DFT results

Al2IrPt in R-3m, m/n superlattice, m = 2, n = 2
functional: PET-MAD-S 1.6 (machine-learned potential)
formation energy: -1.00 eV per atom

Cu2HfSn4Zr in P4mm
functional: DFT (r2SCAN)
length of lattice vector a: 4.156 angstrom
lattice constant c: 9.215 angstrom
D_calc: 9.095 g/cm^3
average nearest-neighbour interatomic distance: 2.797 angstrom
average bond length from Cu to its 12 closest atoms: 2.882 angstrom

ordered Sc0.5Ga0.5N in Pmc2_1
functional: hybrid DFT (HSE06)
theoretical band gap: 3.68 eV

galena (PbS)
functional: r²SCAN+rVV10
mean atomic volume: 26.2 Å³ per atom
measured: volume 25.86 Å³/atom (120 K, diffraction)

W2Pt2AlCu in P4mm, 1 + 1 superlattice
functional: MACE-MPA-0 (machine-learned potential)
mean atomic volume: 14.7 Å³ per atom

LaPt4 in I4/mmm
functional: DFT (PBEsol)
formation energy: -0.47 eV per atom

Ge2Po2STe in P-1, m/n superlattice, m = 2, n = 2
functional: rev-vdW-DF2
D_calc: 6.956 g/cm^3
average nearest-neighbour interatomic distance: 2.576 angstrom
length of lattice vector a: 6.589 angstrom
lattice constant b: 6.844 angstrom
lattice constant c: 7.698 angstrom
average bond length from Te to its 2 closest atoms: 2.783 angstrom

CoGe4La2PdSi2 in P4mm, m/n superlattice, m = 1, n = 1
functional: hybrid DFT (HSE06)
theoretical band gap: 0.00 eV

MnTe in Fm-3m
functional: DFT (r2SCAN)
remark: not the ground state; doubtful: it includes the strain energy of another functional's geometry
formation energy: -0.40 eV per atom
measured: MnTe (NiAs type, P63/mmc): formation enthalpy -111.3 kJ/mol

BiNb2O8Sb in Cm, m/n superlattice, m = 1, n = 1
functional: r²SCAN+rVV10
formation energy: -2.35 eV per atom

GaMgTi in P6_3/mmc
functional: PBEsol+DMFT
theoretical band gap: 0.00 eV

B3C2Er2 in Cmmm
functional: DFT (PBEsol)
mean atomic volume: 11.6 Å³ per atom

AgAu2Bi2In in P-4m2
functional: SCAN
power reflection coefficient at 589 nm: 68.81 %
RI at 589 nm: 1.959
absorption index k at 589 nm: 4.045
RI at 193 nm: 0.978
absorption index k at 193 nm: 1.812

GePd2Pt2Si in P4mm, m/n superlattice, m = 1, n = 1
functional: PET-OMat-S (machine-learned potential)
mean atomic volume: 15.8 Å³ per atom

Pb2Si5Ge5 in P-1, 2 + 2 superlattice
functional: PET-OMat-S (machine-learned potential)
bulk modulus: 56 GPa

S2Se2VZn2 in C2, m/n superlattice, m = 1, n = 1
functional: PBEsol+DMFT
long-time d-shell moment in the paramagnet (maximum over sites): 1.153 μB
largest instantaneous d-shell magnetic moment: 1.984 μB
QP mass enhancement: 2.228

AlBi2GaSn in P4/nmm, m/n superlattice, m = 1, n = 1
functional: DFT (PBEsol)
density of states within about 0.4 eV of the Fermi energy: 0.526 states/eV per atom

Na2SSeSr in P-3m1, m/n superlattice, m = 2, n = 2
functional: DFT (PBEsol)
reciprocal of the direction-averaged inverse hole effective mass: 0.697 m_e

HfZrAl in Amm2, 1 + 1 superlattice
functional: PET-MAD-S 1.6 (machine-learned potential)
formation energy: -0.26 eV per atom

CuGaZr in P6_3/mmc
functional: OFR2
density of states within about 0.4 eV of the Fermi energy: 0.691 states/eV per atom

CoIrNb2Ni8 in P-4m2, m/n superlattice, m = 1, n = 1
functional: DFT (PBEsol)
formation energy: -0.22 eV per atom

RuSiTe4 in Pca2_1, m/n superlattice, m = 2, n = 2
functional: DFT (r2SCAN)
formation energy: -0.04 eV per atom

CoLa2Ni in P-6m2, m/n superlattice, m = 2, n = 2
functional: WC
density of states within about 0.4 eV of the Fermi energy: 0.906 states/eV per atom

CuFeNiPt in I-4m2
functional: WC
magnetic moment per atom: 0.99 μ_B/atom

CuInSSe in I2_12_12_1, m/n superlattice, m = 1, n = 1
functional: DFT (r2SCAN)
mean atomic volume: 22.8 Å³ per atom

Au2Ta3W3 in R-3, m/n superlattice, m = 2, n = 2
functional: DFT (PBEsol)
mean atomic volume: 16.6 Å³ per atom

LiNaNb2Se6 in Amm2
functional: DFT (PBEsol)
formation energy: -0.61 eV per atom

C2Fe3Ni3 in P312, m/n superlattice, m = 2, n = 2
functional: SevenNet-l3i5 (machine-learned potential)
shear modulus (VRH average): 72.88 GPa
modulus of elasticity (Hill average): 195.9 GPa
ν_VRH: 0.344
aggregate compressional wave velocity VP: 6.291 km s⁻¹
aggregate shear-wave velocity VS: 3.067 km s⁻¹
θD from elastic constants: 478.6 K

TaW in Pm-3m
functional: r²SCAN+SOC
power reflection coefficient at 589 nm: 47.90 %
RI at 589 nm: 2.703
absorption index k at 589 nm: 2.653
RI at 193 nm: 1.920
absorption index k at 193 nm: 3.702

NiPtTi6 in Pm-3, m/n superlattice, m = 1, n = 1
functional: DFT (r2SCAN)
formation energy: -0.43 eV per atom

Al2AsGaInPSb2 in P1, m/n superlattice, m = 2, n = 2
functional: hybrid DFT (HSE06)
theoretical band gap: 1.65 eV

Co3MoPt4 in I4/mmm
functional: DFT (PBEsol)
density of states within about 0.4 eV of the Fermi energy: 1.194 states/eV per atom
near-EF spin polarization: -34.50 %
highest spin moment of any atom: 1.808 μB